Simulation summary

| formula | space group | theory | atomic volume [Å³/atom] | measured |
|---|---|---|---|---|
| hexagonal TiPtGa | P6₃/mmc | r²SCAN | 15.3 | - |
| rhombohedral BaTl₂Bi₂S₂ | R3̄m | r2SCAN+rVV10 | 32.8 | - |
| weberite-type Na₂Te₂O₇ | - | r2SCAN+rVV10 | 12.3 | - |
| orthorhombic K₂MoSe₄ | Pnma | r2SCAN+rVV10 | 30.8 | - |
| CsAu2F7 | Cc | r²SCAN | 19.0 | - |
| cubic NiHg₄ | Im3̄m | r²SCAN | 22.4 | - |
| tetragonal SrMn₂N₂ | I4/mmm | r²SCAN | 13.4 | - |
| rhombohedral Nb₂CdC | R3̄m | r2SCAN+rVV10 | 15.6 | - |
| cubic TiCo₂Be | Fm3̄m | r²SCAN | 10.6 | - |
| TaO(PO4) | P-4m2 | r²SCAN | 11.7 | TaO(PO4) (P21/c): volume = 14.08 Å³/atom (diffraction) |
| monoclinic CsCo₂VS₆ | Cm | r²SCAN | 23.5 | - |
| triclinic SbI₃Cl₈ | P1̄ | r2SCAN+D4 | 32.1 | volume = 31.29 Å³/atom (diffraction) |
| hexagonal Cs₃In₂Br₉ | P6₃/mmc | r2SCAN+rVV10 | 34.8 | - |
| rhombohedral BaSiF₆ | R3̄ | r2SCAN+rVV10 | 12.6 | BaSiF6 (R-3m): volume = 13.08 Å³/atom (diffraction) |
| rhombohedral Cs₄CaF₆ | R3̄c | r²SCAN | 23.7 | - |
| monoclinic KBr₂Cl | P2/m | PBE0 | 37.8 | - |